Cu3AsTe4 (space group I-42m), +2% uniaxial strain along [100] by DFT (r2SCAN) => lattice constant c 11.75 Å, mass density 6.048 g/cm^3, average nearest-neighbor distance 2.565 Å, shortest Cu–neighbor distance in the first coordination shell 2.542 Å, d_max from Cu to its first coordination shell 2.568 Å, average Poisson strain -0.745 %
Zr4C5 (space group I4/m), on the lattice of Ti4C5 by DFT (r2SCAN) (remark: without LO-TO splitting) => ω_max(Γ) 742 cm^-1
Cd4SSe2Te (space group R3m) by DFT (PBEsol) => atomic volume 29 Å³/atom
In2NiAgAu2 (space group C2), (010) biaxial strain, ε = +3% by DFT (PBEsol) => density of states within about 0.2 eV of the Fermi energy 0.439 states/eV per atom, strain-induced change in total energy 11.45 meV/atom, mean in-plane stress (negative in compression) 2.822 GPa
Rb2CsAs (space group Fm-3m) by HSE12s (remark: without LO-TO splitting) => ω_max(Γ) 85 cm^-1
Al2PSbO8 (space group Cmmm) by r²SCAN+D3(BJ) => low-frequency dielectric constant 11
Cu2As (space group P4/nmm) by DFT (LDA) => atomic volume 13 Å³/atom [experiment: volume 14.21 Å³/atom (diffraction)]
Ti2ZnNi3Al2 (space group P-4m2) by hybrid DFT (HSE06) => density of states within about 0.2 eV of the Fermi energy 0.382 states/eV per atom
InCuSe2 (space group R3m) by DFT (LDA) => theoretical electronic band gap 0.0 eV [experiment: InCuSe2 (phase not stated): band gap 1.04 eV (direct, p-type)]
Nb4V (space group C2/m) by hybrid DFT (HSE06) (remark: doubtful: it relaxed to a cell whose proportions differ from the given one's by over 8%) => density of states within about 0.2 eV of the Fermi energy 1.074 states/eV per atom
Zn2SeTe (space group P3m1) by Stillinger-Weber (force field) => atomic volume 26 Å³/atom
LaSrNS (space group R3m) by DFT (r2SCAN) => softest optical mode frequency at q = 0 (negative if unstable) 90.23 cm^-1, κ_l,avg (300 K) 5.121 W/mK, κ_L perpendicular to c at room temperature 5.210 W/mK, c-axis lattice thermal conductivity at room temperature 4.944 W/mK, average lattice thermal conductivity of the isotopically pure crystal at room temperature 5.136 W/mK
3R-TaSe2, strained +1.5% in shear between [1-100] and [11-20] by rVV10 => density of states within about 0.2 eV of the Fermi energy 0.845 states/eV per atom, ⟨v_F⟩ 2.511 10⁵ m/s, strain-induced change in total energy 0.810 meV/atom, shearing stress 0.739 GPa
ScNiCoIn (space group F-43m) by GAM => atomic volume 16 Å³/atom
AuLaS2 (space group Pmma) by DFT (r2SCAN) => softest optical mode frequency at q = 0 (negative if unstable) 29.87 cm^-1
Mg2GeO4 (space group Fd-3m) by DFT (r2SCAN) => enthalpy of formation -2.6 eV per atom